SnSiO4 (space group P2), +1.2% biaxial strain in the (100) plane; HSE06@PBE; calculated lowest direct band-gap energy E_dir: 3.990 eV
L12 Fe3Pt (space group Pm-3m); PBE; unit-cell parameter a: 3.744 angstrom; ρ_calc: 11.47 g/cm3; ⟨dNN⟩: 2.648 angstrom [experimental value: a = 3.87 Å (diffraction)]